DFT results

Compound & Symmetry & Case & measured & Theory & Remark & Result \\
\hline
Rh$_{2}$Ru & I4/mmm & - & - & r2SCAN & - & ρ(300 K) 7.2 μΩ-cm \\
ReW$_{2}$S$_{5}$Te & Cm & - & - & HSE06+D3(BJ) & - & cell volume per atom 17.9 Å³ per atom \\
HgCu$_{2}$GeS$_{2}$Te$_{2}$ & C2 & +2% biaxial strain parallel to (010) & - & HISS & - & calculated smallest direct gap 1.167 eV; strain energy E$_{s}$ 4.282 meV per atom; mean in-plane stress (negative in compression) 1.417 GPa \\
Mg2RuIn & P63/mmc & - & - & PBEsol & - & formation enthalpy -0.03 eV atom⁻¹ \\
CaF$_{2}$ & Fm$\bar{3}$m & +3% biaxial strain parallel to (110) & - & N12 & - & strain energy E$_{s}$ 8.653 meV per atom; mean in-plane stress (negative in compression) 3.978 GPa \\
CrIr & Pmma & - & - & r²SCAN+SOC & - & cell volume per atom 12.8 Å³ per atom \\
alpha-Ta$_{2}$C & P$\bar{3}$m1 & -0.8% biaxial strain parallel to (11$\bar{2}$0) & unstrained Ta2C (P-3m1): volume = 13.77 Å³/atom (293 K, diffraction) & r²SCAN+SOC & - & cell volume per atom 13.6 Å³ per atom \\
NbLuMg$_{2}$O$_{6}$ & R3 & - & - & optB86b-vdW & doubtful: it includes the strain energy of another functional's geometry & formation enthalpy -3.11 eV atom⁻¹ \\